Ir(111)-(2×2) with 0.25 ML of O in fcc sites, N atom (bonded to 3 F, and to Ir of the surface) of intact adsorbed NF3, coverage 0.98 per nm² / PBEsol ΔSCF on r²SCAN+rVV10 geometries (remark: its lab check passed, but had no case like this; at best metastable, as a reacted form is lower) / N 1s core-level binding energy (CLBE, Fermi-level reference, aligned to one measured peak) 405.09 eV
polar orthorhombic (Pca21) HfO2 with La on 6.25% of the cation sites and Ta on 6.25% of the cation sites, stress-free, one quasi-random Hf28La2Ta2O64 cell, single domain, axis 1 the long one and 3 along the polarization as counted from fluorite / r2SCAN meta-GGA (remark: not checked against measurements) / stiffness coefficient C11 342 GPa / stiffness coefficient C22 396 GPa / stiffness coefficient C33 382 GPa / stiffness coefficient C23 132 GPa / stiffness coefficient C13 102 GPa / stiffness coefficient C12 136 GPa
amorphous In-Zn oxide (In:Zn = 5:1), In atom (neighbours O at 2.01, 2.07, 2.08 and 2.13 Å; nearest metal In at 3.19 Å; 2.87 Å from the defect) at an O vacancy (charge +1; the missing O was bonded to 3 In and 1 Zn; nearest metals In at 1.7 Å, Zn at 2.4 Å, In at 2.7 Å, In at 2.9 Å and In at 2.9 Å) / HSE06 on r²SCAN geometries (remark: a learned potential made the glass; it may ionize in a larger cell; this form is never the stable one in HSE06) / s-channel spin population in the atom's projector augmented-wave sphere 0.006 electrons / on-site p spin magnetisation within the PAW radius 0.000 electrons / d-projected spin population within the atomic PAW sphere 0.000 electrons
Pbcn SnO₂ (100) slab model (α-PbO₂ prototype, 10 cation layers, no substrate), indexed on a 4.7 × 5.7 × 5.2 Å cell, bare / one-shot HSE06 on r²SCAN+rVV10 orbitals and geometries (remark: not checked against measurements; the k-mesh can miss a band edge) / average ionization potential of the two surfaces 9.13 eV
free pair of neutral cobalt and palladium atoms, lowest electronic state found, relative to the separate atoms / scalar-relativistic ωB97M-V (remark: not checked against measurements) / potential energy of interaction with the atoms 1.3 Å apart 29.46 eV / potential energy of interaction with the atoms 1.4 Å apart 18.37 eV / potential energy of interaction with the atoms 1.5 Å apart 11.04 eV / potential energy of interaction with the atoms 1.6 Å apart 6.363 eV / potential energy of interaction with the atoms 1.8 Å apart 1.381 eV / potential energy of interaction with the atoms 2 Å apart -0.623 eV
loss of one H atom from adsorbed CNH₂ to the Al/Sc-terminated Al₃Sc(111) surface, leaving CNH* and H* / r²SCAN+rVV10//rev-vdW-DF2 (remark: not checked against measurements) / ΔE_rxn (species adsorbed separately) -0.22 eV
Ru [Fm-3m], Nb on Ru's site at the coherent twin boundary on (111) / PBEsol on r²SCAN geometries (remark: not checked against measurements) / ΔE_seg (site adjacent to the fault plane, nearest position, negative = segregation favored) 0.058 eV / ΔE_seg (most favorable site near the fault, negative = segregation favored) -0.061 eV
the gas-phase reaction Zn(OEt)2 → Zn(OEt) + OEt / a collision-limit estimate on PBE0-D3(BJ) (remark: not checked against measurements) / upper-bound log10 k(p→∞) at 200 °C, with k in s⁻¹ -16.0 / upper-bound log10 k(p→∞) at 300 °C, with k in s⁻¹ -9.7 / upper-bound log10 k(p→∞) at 400 °C, with k in s⁻¹ -5.2
LaNi2AsN [Cmcm], r2SCAN structure, axes a < c < b / PBEsol + Boltzmann transport with a constant mean free path (remark: not checked against measurements) / transverse orbital magnetoresistance Δρ/ρ at Bλ = 100 T nm (averaged over three axes) 2.0 % / transverse orbital magnetoresistance Δρ/ρ at Bλ = 1000 T nm (averaged over three axes) 47 % / relative resistivity change from orbital motion in a longitudinal magnetic field, averaged over three axes at Bℓ = 100 T nm 0.71 % / relative resistivity change from orbital motion in a longitudinal magnetic field, averaged over three axes at Bℓ = 1000 T nm 15 %
Hf_Mo-V_Se defect pair in a free-standing 2H-MoSe₂ monolayer / HSE06 hybrid DFT (remark: such sites, shapes and spins missed their lab check) / Bader charge of the Hf atom in charge state -1 1.81 e / total spin magnetization for charge state -2 0.0 μB / d(Hf–Se) to the nearest neighbour at q = -2 2.60 Å / Bader charge of the Hf atom in charge state -2 1.79 e
3-layer stack of α-In2Se3 (fourfold side down) in AbBcA BaAcB AbBcA stacking, sites lettered from the bottom, anions in capitals / r²SCAN+rVV10 (remark: not checked against measurements; rough, as the gap is nearly or fully closed) / top of the valence band at 0.30 of the distance from Γ to M referred to the vacuum level above -6.708 eV / layer 1 character of the valence-band maximum (bottom layer = 1) 0.00 % / layer 2 character of the valence-band maximum (bottom layer = 1) 0.00 % / layer 3 character of the valence-band maximum (bottom layer = 1) 100 % / CBM energy at the Γ point referenced to the top-surface vacuum level -6.782 eV / wavefunction weight on layer 1 from the bottom at the conduction band edge E_c 0.00 %
atomic O adsorbed on GaN(0001), with H on three in four of the top Ga atoms, coverage 0.95 per nm², reacted: OH (with H from the surface, on Ga) / r²SCAN+rVV10 (remark: not checked against measurements; the slab has an unscreened polarization field; other products may be lower) / reactive chemisorption energy, gas-phase reference (negative = exothermic) -5.77 eV
RuAl [Pm3̄m], under a constant hydrostatic pressure of 4 GPa, in tension along [111], other stresses relaxed, stress and strain counted from the hydrostatic state / r2SCAN meta-GGA (remark: run without spin, though a magnetic state lies lower at the highest stress; past the first instability in r2SCAN) / lowest phonon frequency at 15% tensile strain (small-supercell wavevectors, translational modes excluded, negative if imaginary) -1.81 THz
methylated amorphous SiO2 (a model of SiOCH), with 2.8 Si-CH3 and 1.4 OH per nm², reaction tBuCOOH → C5H10O2(CH3)* (in which the surface's Si-C bond parts, with what it took from the surface in brackets; tBuCOOH = pivalic acid), 1.45 nm² cell / r²SCAN+rVV10 (remark: one patch of a glass that a learned potential made; the slab may have a lower form) / final-state (FS) bond length of the new O–Si bond 1.61 Å / length of the new C-C bond in the product 1.51 Å
W [Im3̄m], Zn solute–vacancy exchange jump into a neighboring W site, 2.74 Å jump with fractional vector 0.5, 0.5, 0.5 / r²SCAN + a wind-force scattering model (remark: this method missed its lab check; the calculated sign isn't robust; its sign is often wrong in transition metals) / electron-wind coefficient K = Z*_wind ρ for current along the jump (negative for a push along the electron flow) -10 μΩ·cm
α-Si₃N₄, Br-on-N substitution, on the 6c site with 3 Si neighbours at a mean 1.73 Å / r2SCAN meta-GGA / on-site magnetic moment of Br in the -3 charge state, integrated over the PAW sphere 0.03 μB
WSi₂ [I4/mmm], C11b structure, under a constant hydrostatic tension of 2 GPa, in shear on (110) along [1-11], other stresses relaxed, stress and strain counted from the hydrostatic state / DFT (PBEsol) / true shear stress at a shear strain of 21% 27.3 GPa / true shear stress at a shear strain of 24.5% 27.8 GPa / true shear stress at a shear strain of 28% 27.0 GPa
gaseous TaF4(OSiMe3) / PBE0-D3(BJ) / permanent dipole moment 4.69 D / HOMO level -9.08 eV / computed frontier orbital energy gap 7.60 eV / E_ZPVE 326.2 kJ mol⁻¹ / standard molar entropy S°_m(298 K) 538 J/(mol K) / harmonic ν̃ of the most intense IR band 1008 cm-1
amorphous Ga2O3, O atom (bonded to 3 Ga; 3.78 Å from the defect) at interstitial H (charge +1; as a hydroxyl; nearest metals Ga at 2.4 Å, Ga at 2.5 Å, Ga at 3.0 Å, Ga at 3.3 Å and Ga at 3.4 Å) / r2SCAN meta-GGA (remark: not checked against measurements; a learned potential made the glass; without the cell's charged background, about 0.2 eV higher per unit of positive charge; with the core hole its sign may differ) / initial-state ΔBE(O 1s) vs. the O mean in the defect-free film 0.18 eV / initial-state contribution to the O 1s binding energy shift, referenced to the same atom with no defect present -0.04 eV
bare W(110) versus amorphous Si₃N₄ with 4.3 NH₂ and 4.3 NH per nm², initial uptake of Mo(CO)6 after the inhibitor aniline (100 Pa; a full layer wherever it stays), precursor at 10 Pa / transition-state theory on rev-vdW-DF2//r²SCAN+rVV10 (no better than guessing on published processes) (remark: this method missed its lab check on sticking probabilities; first steps on ideal surfaces, not a film's selectivity; one patch of a glass that a learned potential made; the slab has a lower form; this approach missed its lab check on selectivity; uptake on W(110) may be too high) / base-10 logarithm of the uptake rate on W(110) relative to Si₃N₄ at 150 °C 13.2 / base-10 logarithm of the uptake rate on W(110) relative to Si₃N₄ at 250 °C 11.5 / base-10 logarithm of the uptake rate on W(110) relative to Si₃N₄ at 350 °C 10.3
InGaZnO₄ [P2/m], F-on-O substitution paired with a N-on-O substitution, with its cations ordered, in its lowest form at each charge / HSE06 hybrid DFT (remark: not checked against measurements) / Ω_rel at q = 0 3.0 Å³ / slope of the defect formation energy versus biaxial strain in the (001) plane (tensile positive) for charge state 0 -55 meV/% / strain coefficient of the formation energy for uniaxial stress along [100], tension positive, charge state q = 0 -31 meV/%
aqueous cleavage of the Sb-O bond of Sb(OH)2-OSb(OH)2 (a cluster model of the native oxide of a III-V compound of Sb) by HF2⁻, 3 further explicit waters, etchant at 1 mol/L, an alternative to the lowest path found, associative path / ωB97M-V/SMD//B3LYP-D4 (remark: this method missed its lab check; rough, as a constrained structure stands in for a saddle) / Gibbs free energy of activation ΔG‡ at 25 °C for the greatest climb from the reactants or any previously reached minimum 34.5 kJ mol⁻¹
Zr3Cu4Si6 [I4/mmm] / r2SCAN meta-GGA / unit-cell parameter a 3.712 Å / c 28.210 Å [observed: a = 3.738, c = 28.223 Å (diffraction)]
a-TiO₂ slab with 4.1 surface OH per nm², dicarbonyl(methylcyclopentadienyl)(nitrosyl)molybdenum adsorbed, 1.46 nm² cell / r²SCAN+rVV10 (remark: not checked against measurements; one patch of a glass that a learned potential made) / molecular adsorption energy (negative if bound) -1.01 eV
the gas-phase dissociative electron attachment e⁻ + InMe(SiMe3) → InMe⁻ + SiMe3 / B2GP-PLYP-D3(BJ)//ωB97X-D3(BJ) (remark: not checked against measurements) / thermochemical threshold at 0 K 0.97 eV
the aqueous half-reaction [Fe(C3H4N2)(H2O)5]³⁺ + e⁻ ⇌ [Fe(C3H4N2)(H2O)5]²⁺, ligand, in any protonation state: imidazole / PBE0-D3(BJ)/SMD//B3LYP-D4 with no outer waters and a literature proton hydration energy (remark: the same calculation in ωB97M-V/SMD missed its lab check; the method's mean absolute error on like measurements is 0.38 V) / standard reduction potential vs. SHE 1.49 V
surface reaction CH₂CHCHCH₂(ads) + O(ads) → CH₂CHCCH₂(ads) + OH(ads) on Mo(110) / r²SCAN+rVV10//rev-vdW-DF2 (remark: the same calculation in rev-vdW-DF2 missed its lab check) / ΔE‡ from the separately adsorbed reactants 1.47 eV
gas-phase reaction NiI2 → NiI + I / PBE0-D3(BJ) / Ni-I bond length to the leaving ligand in the reactant 2.380 Å / Σ(Wiberg-Mayer bond orders) to the leaving ligand 0.82 / relaxed force constant of the bond that breaks 181 N/m / QTAIM charge of the leaving ligand in the reactant -0.38 e / bond snapping energy (electronic, unrelaxed fragments) 276 kJ mol⁻¹
free pair of neutral chromium and xenon atoms, lowest electronic state found, relative to the separate atoms / scalar-relativistic CCSD(T) (remark: not checked against measurements) / potential energy of interaction with the atoms 2 Å apart 4.200 eV / potential energy of interaction with the atoms 2.2 Å apart 1.939 eV / potential energy of interaction with the atoms 2.4 Å apart 0.891 eV / potential energy of interaction with the atoms 2.6 Å apart 0.418 eV / potential energy of interaction with the atoms 2.8 Å apart 0.202 eV / potential energy of interaction with the atoms 3 Å apart 0.097 eV
Ta in place of one Si atom 6.1 Å below the Si-terminated CoSi2(111) surface / rev-vdW-DF2 / z(Ta) − z(top atoms of clean surface) -6.06 Å / shift of Ta from its lattice site 0.03 Å / nearest-neighbor Ta–Co distance 2.37 Å / nearest-neighbor Ta–Si distance 2.72 Å / Bader charge on Ta 1.17 e / maximum host-atom displacement Δr_max 0.18 Å
Cu [Fm3̄m], O_i–S_Cu defect pair, 108-site supercell, 3.19 Å apart, sharing no host neighbours, O beside 6 Cu / r2SCAN meta-GGA (remark: not checked against measurements) / binding energy of the complex (positive if association is favoured) 0.249 eV
RhO(CH₂CHCHCH₂)* fragmentation step giving RhO* + CH₂CHCHCH₂* on an Rh(211) slab / rev-vdW-DF2 / stretched Rh-C bond length in the TS geometry (bond breaking) 2.23 Å / magnitude of the TS imaginary frequency with the slab atoms held fixed 113 cm-1 / q_Bader(ads) at the TS -0.48 e / ZPE difference between transition state and initial state 0.00 eV